## Cu2ZnSiSSe3 [Cm, no. 8]
r2SCAN results
atomic volume: 20.3 Å^3/atom

## L10 VIr [P4/mmm]
SCAN results
atomic volume: 13.3 Å^3/atom
measured: volume = 14.00 Å³/atom (diffraction)

## MnZnSn [P4/nmm, no. 129]
HISS results
remark: not the ground state; without LO-TO splitting
highest Γ-point phonon frequency: 202 cm^-1

## MgGa2GeO6 [R3]
r2SCAN results
atomic volume: 9.6 Å^3/atom

## SrPb2S3 [P-3m1, no. 164]
PET-MAD-S 1.6 (machine-learned potential) results
lowest Γ-point phonon frequency excluding acoustic modes (imaginary reported as negative): 40.68 cm^-1
average lattice thermal conductivity at 300 K: 1.265 W/m-K
phonon thermal conductivity perpendicular to the c-axis at 300 K: 1.308 W/m-K
c-axis lattice thermal conductivity at 300 K: 1.179 W/m-K
lattice thermal conductivity (κxx + κyy + κzz)/3 at 300 K with one isotope per element: 1.266 W/m-K

## AuCuGa2O4 [P-6m2, no. 187]
WC results
remark: doubtful: the gap is so narrow that the bands may be inverted
electron band mass: 0.42 m₀

## Ba2CaNbO6 [C2/m, no. 12], -1.5% [100] uniaxial strain
r2SCAN results
atomic volume: 15.3 Å^3/atom

## Ni5PtB6 [Cm]
MS0 results
DOS within ~0.4 eV of EF: 0.246 states/eV per atom

## Ga4AlP5 [Imm2, no. 44]
r2SCAN+D3(BJ) results
atomic volume: 20.1 Å^3/atom

## Ge3SeTe2 [P3m1]
CHGNet 0.3.0 (machine-learned potential) results
lowest Γ-point phonon frequency excluding acoustic modes (imaginary reported as negative): 20.58 cm^-1

## TaGe [I41md, no. 109]
r2SCAN results
lowest Γ-point phonon frequency excluding acoustic modes (imaginary reported as negative): 91.69 cm^-1

## SrLaPSe [R3m, no. 160]
PET-MAD-S 1.6 (machine-learned potential) results
remark: without LO-TO splitting
highest Γ-point phonon frequency: 236 cm^-1